Within GGA-PBE, the (110) D03 AlFe3 surface (d_slab = 8.1 Å) is found to have a N(E) within ~0.2 eV of EF of 1.003 states/eV per atom, a DOS spin polarization near EF of -42.52 % and a largest on-site spin moment of 2.461 μB.

A neutral C-on-Al antisite in Ti3AlC [Pm-3m] (35-atom cell) was studied in r²SCAN, where its N(E) within ~0.4 eV of EF equals 0.599 states/eV per atom.

Ge3Si [Cm] was studied in GGA-PBE, where its atomic volume equals 22.9 Å3/atom.

Within MS2, CaN2 [I4/mmm, no. 139] is found to have a N(E) within ~0.4 eV of EF of 0.454 states/eV per atom.

Within vdW-DF-cx, a (001) film of GeSiTi (thickness: approx. 9 Å, indexing: ordered cell, substitution: V for outermost Ge) is found to have a N(E) within ~0.2 eV of EF of 0.933 states/eV per atom.

the (001) Al12Nb surface [Im-3, no. 204] (d_slab = 7.6 Å) was studied in PET-MAD-S 1.6 (machine-learned potential), where its surface energy per unit area equals 1.18 J m-2.

Within GGA-PBEsol, a neutral native Ga interstitial in Ga2InP3 [P3m1, no. 156] (pure-element reservoirs, 24-atom supercell) (remark: doubtful) is found to have an E_form of 2.77 eV.

Within GLLB-SC, a sheet of SeTe3W2 [C2/m, no. 12] (1 layer thick) is found to have a theoretical energy gap of 1.68 eV.

Within PBEsol+D3(BJ), the (110) BeSe2Zn surface [I-42d, no. 122] (d_slab = 7.8 Å) (remark: doubtful: it includes the strain energy of another functional's geometry) is found to have a surface energy per unit area of 0.87 J m-2.

The (010) surface of CuSc [Cmcm] (19.8 Å film) was studied in LDA (VWN) (remark: doubtful: it includes the strain energy of another functional's geometry), where its surface energy per unit area equals 1.36 J m-2.

Within r2SCAN+rVV10, Ge4Si4Ta2TiW [C222, no. 21] (remark: doubtful: it includes the strain energy of another functional's geometry) is found to have an enthalpy of formation of -0.24 eV atom⁻¹.

The (11-20) surface of MgHgZnS3 [P3m1] (7.9 Å film) was studied in HSE06@PBE, where its theoretical energy gap equals 2.86 eV.

Within PBE0@PBE, the (010) surface of GeSi2N4 [P21/m] (7.4 Å film) is found to have an ionisation energy of 7.10 eV.

the (010) MoTi surface [Cmmm, no. 65] (d_slab = 6.9 Å) was studied in WC, where its N(E) within ~0.2 eV of EF equals 1.178 states/eV per atom.

A neutral vacancy on the Si sublattice (next to 2 Ge and 2 Si) in GeSi5 [Imm2, no. 44] (30-atom supercell) was studied in GGA-PBEsol, where its theoretical HOMO-LUMO gap equals 0.000 eV.

A neutral vacancy on the H sublattice in AlFe3H [Pm-3m, no. 221] (40-atom supercell) was studied in GGA-PBEsol, where its N(E) within ~0.4 eV of EF equals 0.749 states/eV per atom, its DOS spin polarization near EF equals -61.56 %, its total spin magnetic moment of the cell equals 49.56 μB and its largest on-site spin moment equals 2.172 μB.

the (11-20) C2Si surface [P3m1, no. 156] (d_slab = 8.8 Å) was studied in PET-MAD-S 1.6 (machine-learned potential), where its surface energy per unit area equals 2.27 J m-2.

Within r²SCAN, the (11-20) CSTi2 MAX phase surface (d_slab = 7.9 Å) is found to have an electron work function of 3.81 eV.

Within GGA-PBEsol, the (010) AlAs3GaIn surface [Cm, no. 8] (d_slab = 8.2 Å) is found to have a ⟨dNN⟩ of 2.477 Å, a vertical distance between the film's topmost and bottommost nuclei of 6.793 Å and a shortest interatomic distance of 2.435 Å.

A neutral C-on-N antisite in CHf2N [R-3m, no. 166] (28-atom supercell) was studied in GGA-PBEsol, where its average outward movement of the atoms coordinating the defect site equals -0.010 Å and its maximum host-atom displacement equals 0.013 Å.

Cl6Cs2PbSn [P4/mmm, no. 123] was studied in HSE, where its theoretical energy gap equals 1.77 eV.

Within HSE, AgGaSSe [I2_12_12_1, no. 24] is found to have a theoretical energy gap of 1.74 eV. Measurements on AgGaSSe (alloy, I-42d) find a band gap of 2.33 eV (nanostructure, UV-vis absorption edge extrapolation).

In4N3P [P-43m, no. 215] was studied in GGA-PBE, where its polycrystalline shear wave velocity equals 2.641 km s⁻¹ and its Debye temperature from elastic constants equals 333.3 K.

Within rev-vdW-DF2, a sheet of GeSb2Se4 [R3m, no. 160] (1 layer thick) (remark: doubtful) is found to have a CBM depth below vacuum of 4.97 eV.

the (11-20) AlAsBSb surface [R3m, no. 160] (d_slab = 5.8 Å) was studied in WC, where its ionisation energy equals 4.07 eV.

Within GGA-PBEsol, AlGa3P2As2 [Pm] is found to have an atomic volume of 21.4 Å3/atom.

Within GGA-PBEsol, the (100) surface of PtPdSi2 [Pmn21] (7.1 Å film) is found to have a surface energy per unit area of 1.69 J m-2.

Within GGA-PBEsol, the (101) Hf2N2O surface [I4/mmm, no. 139] (d_slab = 3.7 Å) is found to have a surface energy per unit area of 1.08 J m-2.

Within HSE06@PBE, SiGe2N4 [P21/m] is found to have a theoretical direct band gap of 4.465 eV.

The (010) surface of LiAgTa2Te6 [C2/m] (7.3 Å film) was studied in GGA-PBE, where its CBM depth below vacuum equals 4.43 eV.

Within PBE+U, N2OTi2 [Cmc2_1, no. 36] is found to have a CBM effective mass of 0.94 m₀.

rock-salt LuSe [Fm-3m] was studied in r²SCAN, where its theoretical energy gap equals 0.00 eV.